Calculated properties

Task: estimate the r²SCAN result for ScTiCu₄Al₂ intermetallic in I4₁/amd, tetragonal.
Answer: lattice constant a 6.077 Å, lattice constant c 12.10 Å, density 5.963 g/cm³, mean distance to the nearest neighbour 2.593 Å and shortest distance between two atoms 2.574 Å

Task: estimate the r²SCAN+rVV10 result for Br_Se (next to 1 Mo and 2 W) in tungsten titanium molybdenum selenide (W₂TiMoSe₈) in Pmm2, orthorhombic (1/16 substitution).
Answer: lattice constant a 3.337 Å, lattice constant b 12.81 Å, lattice constant c 5.820 Å, mean distance from the doped site to its 3 nearest neighbours 2.611 Å and change in volume per atom -1.074 %

Task: estimate the r²SCAN+rVV10 result for MnAs₂F₁₂ in P-1, triclinic.
Answer: lattice constant a 4.876 Å, lattice constant b 5.302 Å, lattice constant c 8.354 Å, density 3.923 g/cm³, mean distance to the nearest neighbour 1.764 Å and mean spacing of the layers 7.964 Å

Task: estimate the r²SCAN result for zirconium gold carbide (Zr₂AuC) in P6₃/mmc, hexagonal.
Answer: lattice constant a 3.348 Å and lattice constant c 14.01 Å

Task: estimate the r²SCAN result for Ir_Si in silicon dioxide (SiO₂) in P6₃22, hexagonal (1/12 substitution).
Answer: lattice constant a 4.962 Å, lattice constant c 8.767 Å, mean distance from the doped site to its 4 nearest neighbours 1.907 Å and change in volume per atom -0.652 %

Q: What does r²SCAN give for Zr4Ag in I4/mmm?
A: The lattice constant a is 3.202 Å and the lattice constant c is 21.39 Å.

Q: What does HSE06+D3 give for CdSbO2F in P21/m?
A: The lattice constant a is 5.392 Å, the lattice constant b is 3.931 Å, the lattice constant c is 7.456 Å, the density is 6.052 g/cm³, the mean distance to the nearest neighbour is 2.058 Å and the β of the conventional cell is 98.00 °.

Task: estimate the r²SCAN result for Ge_As (site 4 of 7) in indium gallium arsenide (In₆GaAs₇) in R3m, rhombohedral (x_Ge = 4.76%).
Answer: lattice constant a 4.276 Å, lattice constant c 73.36 Å, mean distance from the doped site to its 4 nearest neighbours 2.549 Å and change in volume per atom -0.128 %

Task: estimate the r²SCAN result for La₄CuZn intermetallic in P4/mmm, tetragonal.
Answer: lattice constant a 3.779 Å and lattice constant c 12.62 Å

Measurements on NpAl3 (Pm-3m) find a = 4.262 Å (X-ray diffraction).
Task: estimate the GGA-PBEsol result for NpAl₃ intermetallic in Pm-3m, cubic.
Answer: lattice constant a 4.205 Å

Q: What does r²SCAN+rVV10 give for Mo₃TiSe₂Te₆ in P3m1, trigonal?
A: The lattice constant a is 3.533 Å and the lattice constant c is 27.69 Å.

Task: estimate the r²SCAN result for Rh_Cu in delafossite copper(I) gallium oxide in R-3m, rhombohedral (x_Rh = 25%).
Answer: lattice constant a 2.942 Å, lattice constant c 17.49 Å, mean distance from the doped site to its 2 nearest neighbours 2.006 Å and change in volume per atom 0.320 %

Task: estimate the r²SCAN result for Al_Sn in Sn₂Si₃C₂Ge₃ in C2, monoclinic (1/6 substitution).
Answer: lattice constant a 11.31 Å, lattice constant b 5.250 Å, lattice constant c 8.178 Å, mean distance from the doped site to its nearest neighbour 2.039 Å and change in volume per atom -1.463 %

Task: estimate the r²SCAN result for Sc4ZrRh5 in P4/mmm.
Answer: lattice constant a 3.194 Å, lattice constant c 16.49 Å, density 7.758 g/cm³, mean distance to the nearest neighbour 2.787 Å and shortest distance between two atoms 2.773 Å

Q: What does r²SCAN+D3(BJ) give for Ta_Hf (next to 6 Se) in SnHf₂Se₄Te₂ in P3m1, trigonal (1/8 substitution)?
A: The lattice constant a is 3.828 Å, the lattice constant c is 19.34 Å, the mean distance from the doped site to its 6 nearest neighbours is 2.636 Å and the change in volume per atom is -1.220 %.

Q: What does GGA-PBEsol give for lanthanum chromium sulfide (LaCr₆S₈) in R-3, rhombohedral?
A: The lattice constant a is 8.583 Å and the lattice constant c is 10.96 Å.

Q: What does r²SCAN give for Cs substituting for Ba (site 2 of 3) in Ba3LaTi4O12 in P4/mmm (1 in 6)?
A: The lattice constant a is 5.700 Å, the lattice constant c is 7.912 Å, the mean distance from the doped site to its 12 nearest neighbours is 2.899 Å and the change in volume per atom is 2.034 %.

Q: What does GGA-PBEsol give for Np₂Pt₂In intermetallic in P4/mbm, tetragonal (remark: not the ground state)?
A: The lattice constant a is 7.630 Å and the lattice constant c is 3.653 Å.

Task: estimate the GGA-PBEsol result for NbRh intermetallic in Pmma, orthorhombic.
Answer: lattice constant a 13.60 Å, lattice constant b 2.824 Å, lattice constant c 4.793 Å, density 10.60 g/cm³, mean distance to the nearest neighbour 2.742 Å and shortest distance between two atoms 2.739 Å

As measured, RuN2 (Pnnm) has a = 4.073, b = 4.888, c = 2.707 Å (on the paper's own axes).
Task: estimate the GGA-PBEsol result for ruthenium dinitride (RuN₂) in Pnnm, orthorhombic.
Answer: lattice constant a 4.063 Å, lattice constant b 4.857 Å and lattice constant c 2.673 Å

Q: What does HSE give for C_N (next to 1 Mg, 2 Sc and 1 Sn) in magnesium scandium tin nitride (MgScSnN₃) in Cc, monoclinic (1/24 substitution)?
A: The lattice constant a is 10.47 Å, the lattice constant b is 6.026 Å, the lattice constant c is 5.359 Å, the mean distance from the doped site to its 4 nearest neighbours is 2.189 Å and the change in volume per atom is 0.564 %.

Q: What does r²SCAN give for Ir_Pt in Mg₂Sc₃Pt₃ intermetallic in P6₃/mcm, hexagonal (1/12 substitution)?
A: The lattice constant a is 7.992 Å, the lattice constant c is 5.464 Å, the mean distance from the doped site to its 9 nearest neighbours is 2.789 Å and the change in volume per atom is -0.272 %.

Q: What does r²SCAN give for Ag_Pt in LiLaPtSn intermetallic in F-43m, cubic (1/8 substitution)?
A: The lattice constant a is 6.971 Å, the mean distance from the doped site to its 8 nearest neighbours is 3.050 Å and the change in volume per atom is 1.082 %.

Q: What does r²SCAN give for As_Te in bismuth oxytelluride (Bi₂O₂Te) in I4/mmm, tetragonal (1/5 substitution)?
A: The lattice constant a is 3.958 Å, the lattice constant c is 12.89 Å, the mean distance from the doped site to its 22 nearest neighbours is 3.718 Å and the change in volume per atom is -0.750 %.